Calculated properties

Task: estimate the SCAN+rVV10 result for CuAu-I ordered InGaAs2 (P-4m2) (+2% uniaxial strain along [001]).
Answer: volume 25 Å³/atom

Task: estimate the PBEsol+DMFT result for BaRh2GaAs (I4mm) (-1% biaxial strain in the (100) plane).
Answer: largest lasting moment of a d shell in the paramagnet 0.041 μB, largest instantaneous moment of a d shell 1.172 μB and mass enhancement of the quasiparticles 1.066

Q: What does hybrid DFT (HSE06) give for Hf$_{2}$CN$_{4}$ (P-3m1) (+2% axial strain in the [0001] direction)?
A: The lattice constant a is 3.485 Å, the lattice constant c is 8.158 Å, the density is 8.225 g/cm³, the mean distance to the nearest neighbour is 1.708 Å, the shortest distance from C to its first shell of neighbours is 1.226 Å and the longest distance from C to its first shell of neighbours is 1.226 Å.

Task: estimate the r2SCAN+rVV10 result for SnGeO$_{2}$ (P4/nmm) (+2% axial strain in the [100] direction) (remark: doubtful).
Answer: lowest optical phonon at the zone centre (negative if imaginary) -92.55 cm⁻¹

Task: estimate the DFT-LDA result for Cd$_{2}$HgAsI$_{3}$ (Pm).
Answer: volume 35 Å³/atom

Task: estimate the optPBE-vdW result for Pd$_{2}$GaAl$_{2}$ (C2/m).
Answer: density of states within about 0.4 eV of the Fermi level 0.261 states/eV per atom

Q: What does r2SCAN+D3(BJ) give for GaPSe$_{4}$ (P-42c) (pressure: 1 GPa)?
A: The volume is 26 Å³/atom.

Q: What does hybrid DFT (HSE06) give for MoWO$_{6}$ (P-1)?
A: The shear modulus (Hill average) is 32.59 GPa, the Young's modulus (Hill average) is 79.19 GPa, the highest zone-centre vibration of the computed cell is 1090 cm⁻¹, the energy of mixing from WO3 and MoO3 in the P21/c structure is 7.837 meV/atom, the Poisson's ratio (Hill average) is 0.215 and the longitudinal speed of sound in a polycrystal is 3.973 km/s.

Task: estimate the r2SCAN+D3(BJ) result for Ti3S2Se4 (P3m1) (+1% biaxial strain in the (0001) plane).
Answer: volume 21 Å³/atom

Q: What does DFT (PBEsol) give for ZnCdSi$_{2}$Ge$_{2}$O$_{10}$ (C2)?
A: The mean electronic relative permittivity is 3.814 and the long-wavelength refractive index (mean over directions) is 1.953.

Q: What does OFR2 give for MnWB4 (Immm)?
A: The net magnetic moment is 0.5 μB/atom.

Q: What does HISS+SOC give for tetragonal BaTiO3 (P4mm)?
A: The theoretical smallest direct gap is 4.438 eV.
Experiment gives BaTiO3 (P4mm) a smallest direct gap of 3.13 eV (tetragonal, single crystal, 298 K, from k^2 extrapolation, optical absorption edge).

Q: What does DFT (PBEsol) give for CsAgTe (P6$_{3}$/mmc)?
A: The elastic constant C13 is 11.08 GPa, the elastic constant C33 is 32.02 GPa, the elastic constant C44 is 11.92 GPa, the Poisson's ratio (Hill average) is 0.264, the longitudinal speed of sound in a polycrystal is 2.884 km/s and the transverse speed of sound in a polycrystal is 1.632 km/s.

Task: estimate the optB86b-vdW result for CaCdAgIn (F-43m).
Answer: density of states within about 0.2 eV of the Fermi level 0.343 states/eV per atom and mean Fermi velocity 8.866 10⁵ m/s

Task: estimate the HSE06+BSE result for LaTi$_{2}$TaO$_{8}$ (I-4m2) (remark: doubtful).
Answer: binding energy of the lowest direct exciton 0.419 eV and refractive index at 589 nm with excitons 2.331

Task: estimate the DFT-LDA result for SiGe (Pmma).
Answer: theoretical band gap 0.3 eV
In experiments on Si0.5Ge0.5 (alloy, amorphous), the optical gap is 1.45 eV (film, hydrogenated a-Si,Ge:H, about 50 at.% Ge, glow discharge, Tauc plot).

Task: estimate the DFT (PBEsol) result for MgHf$_{2}$Ti (P4/mmm).
Answer: bulk modulus 82 GPa

Q: What does PET-MAD-S 1.6 (machine-learned potential) give for CuGa$_{2}$S$_{3}$Br (Cm)?
A: The volume is 22 Å³/atom.

Q: What does DFT (PBEsol) give for CaInGe (P3m1)?
A: The elastic constant C13 is 27.74 GPa, the elastic constant C33 is 45.93 GPa, the elastic constant C44 is 28.85 GPa, the Drude plasma energy (mean over directions) is 4.025 eV, the Drude plasma energy (in the basal plane) is 3.676 eV and the Drude plasma energy (along c) is 4.644 eV.

Q: What does ωB97X give for Ba$_{3}$SrO$_{4}$ (Pm-3m) (strained +3% in shear between [110] and [001])?
A: The theoretical band gap is 8.4 eV.

Task: estimate the DFT (r2SCAN) result for coesite (silica) (+1.2% (100) biaxial strain).
Answer: longest distance from Si to its first shell of neighbours 1.627 Å and strain normal to the (100) plane -0.567 %

Task: estimate the v2-sregTM result for tetragonal diiron boride (I4/mcm) (pressure: 8 GPa).
Answer: density of states within about 0.2 eV of the Fermi level 0.600 states/eV per atom, spin polarisation near the Fermi level -14.58 % and largest spin moment on one atom 2.074 μB
In the lab, Fe2B (tetragonal CuAl2-type, I4/mcm) at ambient pressure shows an ordered moment of 1.9 μB (for Fe).

Q: What does DFT-LDA give for Nb$_{2}$RuCu (Fm-3m)?
A: The lowest optical phonon at the zone centre (negative if imaginary) is 47.29 cm⁻¹.

Q: What does DFT (PBEsol) give for Na2CaZnF6 (Fm-3m)?
A: The mean electron effective mass is 0.56 m_e.